When Hf2NbO8Ti [Cmm2] is calculated with DFT (PBE), the net magnetic moment μ is 0.08 μ_B/atom. As measured, GaNi3 (Pm-3m) has a band gap of 0 eV (Cu3Au type, a metal, no gap). When gamma′-GaNi3 is calculated with DFT (PBE), the calculated energy gap is 0.00 eV. When AsGaInSb [P3m1] is calculated with DFT (PBEsol), the cell volume per atom is 28.5 A^3/atom. When monoclinic NiTi (-4.5% biaxial (010) strain at constant perpendicular cell length) is calculated with DFT (PBE), the lowest zone-center optical phonon frequency (negative if imaginary) is 160.9 cm-1. We ran DFT (PBEsol) on Fe2SeTe [P-6m2] ([1-100] axis strained uniaxially by +3%) and found that its net magnetic moment μ is 0.87 μ_B/atom. We ran DFT (PBE) on TiWRuCu [P4mm] and found that its lattice parameter along the a axis is 3.143 Å, its cell parameter along the c axis is 5.917 Å, its theoretical density is 11.26 g cm⁻³ and its ⟨dNN⟩ is 2.609 Å. When Mg2ZrO4 [Imma] (+3% uniaxial strain along [010], other dimensions held) is calculated with DFT (PBEsol), the electron band mass is 1.33 m0. Measurements on unstrained O2Si (Fd-3m) find a volume of 15.04 Å³/atom (diffraction). We ran DFT (PBE) on ideal β-cristobalite O2Si ([111] axis strained uniaxially by -2.4%) and found that its cell volume per atom is 17.1 A^3/atom. When S4SnV [C2/m] is calculated with LDA (VWN), the net magnetic moment μ is 0.09 μ_B/atom. We ran PBE+D4 on As2GaIn3Sb2 [P-4m2] (remark: doubtful: it includes the strain energy of another functional's geometry) and found that its ΔEf is -0.11 eV/atom. We ran DFT (PBE) on As2GaIn [Cm] ([100] axis strained uniaxially by +1.2%) and found that its lattice parameter along the a axis is 22.23 Å, its unit-cell parameter b is 4.209 Å, its cell parameter along the c axis is 7.323 Å, its theoretical density is 5.173 g cm⁻³, its ⟨dNN⟩ is 2.543 Å and its shortest bond length from As to its first coordination sphere is 2.485 Å. When Ga2Al2PAs3 [P-4m2] is calculated with DFT (PBEsol), the lattice parameter along the a axis is 3.979 Å, the cell parameter along the c axis is 11.20 Å, the theoretical density is 4.205 g cm⁻³ and the ⟨dNN⟩ is 2.426 Å.